Calculated properties

Calculations on Ge₂ZrSnO₆ (space group R3m) (+1% equibiaxial strain in (101̄0)) with MACE-MPA-0 (machine-learned potential) yield a volume of 15 Å^3/atom.

With r²SCAN+D3(BJ), we obtain for SnGeSSe₃ (space group P3m1) an effective mass of electrons of 0.38 mₑ.

Calculations on NbWS2Se2 (space group P-6m2) (-1.5% uniaxial strain along [0001]) with PBE+D3(BJ) yield an average lateral strain of 0.085 %.

With LDA, we obtain for MoVSe₄ (space group P6̄m2) a maximum site-projected spin moment of 0.453 Bohr magnetons.

Calculations on Ti₈C₅ (space group R3̄m) with PBE yield a density of states N(E) averaged over approximately E_F ± 0.4 eV of 0.508 states/eV per atom.

With BLYP, we obtain for Sr2Ti2P2OF2 (space group I4/mmm) a formation enthalpy of -2.5 eV atom⁻¹.

With HSE06@PBE, we obtain for cubic perovskite CaHfO3 (space group Pm-3m) (at 9 GPa) a calculated direct band gap of 5.943 eV.

Calculations on RbAgO (space group I4/mmm) with PBEsol yield a volume of 24 Å^3/atom. Experiment gives it a volume of 23.74 Å³/atom (diffraction).

Calculations on Sc₂AlP₃ (space group P6̄m2) (P = 5 GPa) with r²SCAN+rVV10 yield a density of states N(E) averaged over approximately E_F ± 0.2 eV of 0.159 states/eV per atom.

Calculations on VNiSi (space group F4̄3m) (lattice parameters set to TaNiSi values) with PBE yield a second-order elastic constant C12 of 76.14 GPa, a second-order elastic constant C44 of 71.39 GPa, a maximum site-projected spin moment of 0.925 Bohr magnetons, a Poisson's ratio ν_H in the Hill approximation of 0.267, a polycrystalline longitudinal sound velocity of 5.969 km/s and a polycrystalline transverse sound velocity of 3.365 km/s.

With PBE, we obtain for Ag₆TeSe₅ (space group P3m1) a volume of 27 Å^3/atom.

With PBE+D3(BJ), we obtain for HfSnS₄ (space group P3m1) (+2% (0001) biaxial strain, out-of-plane dimension fixed) a mean nearest-neighbor separation of 2.578 Å, a shortest Hf–X distance (X in the first shell) of 2.564 Å and a longest Hf–neighbour distance in the first coordination sphere of 2.565 Å.

With LDA, we obtain for Hf2Zr2S3Se5 (space group P3m1) (+2% biaxial strain in the (0001) plane) (remark: doubtful: the gap is so narrow that the bands may be inverted) an effective mass of electrons of 0.49 mₑ.

With SevenNet-l3i5 (machine-learned potential), we obtain for Cu₂InGaSe₄ (space group I4̄2m) (+1.5% uniaxial strain parallel to [001]) a volume of 24 Å^3/atom.

Calculations on HfTa₂C₃ (space group Immm) with LDA yield a lattice parameter a of 3.151 Å, a b of 4.462 Å, a length of lattice vector c of 9.461 Å, a density ρ of 14.39 g cm⁻³, a mean nearest-neighbor separation of 2.217 Å and a shortest Ta–X distance (X in the first shell) of 2.212 Å.

Calculations on Cu₄CoNiSn₂ (space group Amm2) (-2.4% uniaxial strain parallel to [001]) with LDA yield a volume of 13 Å^3/atom.